First-principles data

Within DFT-HSE06, the (11-20) facet of MgHgZn2S4 (R3m) (5.9 Å thin film) is found to have a mean distance to the nearest neighbour of 2.334 Å, a distance between the film's outermost nuclei of 4.457 Å and a shortest distance between two atoms of 2.250 Å.
Within vdW-DF3-opt1, a neutral missing Hf atom in Hf3Zr3TaN8 (R-3m) (30-atom simulation cell, with respect to the elemental phases) (remark: doubtful: it includes the strain energy of another functional's geometry) is found to have a formation energy of 4.6 eV.
An Al-for-Ga substitution in Y2Ir3GaSi4 (P-4m2) (sublattice concentration 1/4) was studied in SevenNet-0 (machine-learned potential), where its substitution energy equals -0.5 eV.
Within mBEEF, BaCrO4 (Pnma) is found to have a calculated widest gap near the Fermi level of 3.297 eV and a calculated gap between filled and empty levels of 3.297 eV. In experiments on BaCrO4 (Pnma), the band gap is 2.63 eV (powder, UV-visible diffuse reflectance).
Within DFT-PBEsol, a F-for-N substitution (next to 4 Hf and 2 Zr) in Hf3ZrN2 (C2/m) (sublattice concentration 1/12) is found to have a density of states within about 0.4 eV of the Fermi level of 0.659 states/eV per atom.
An ultrathin sheet of W2Mo3S5Se5 (Cm) (1 ML) was studied in rVV10 (remark: doubtful), where its electron affinity equals 4.2 eV.
Within PET-OMAD-S (machine-learned potential), neutral antisite Ta on the Ti sublattice in TiAlTa2C4 (P2/m) (32-atom simulation cell, with respect to the elemental phases) is found to have a formation energy of 0.5 eV.
V2Cu (Fmmm) was studied in DFT-r2SCAN, where its density of states within about 0.4 eV of the Fermi level equals 0.834 states/eV per atom.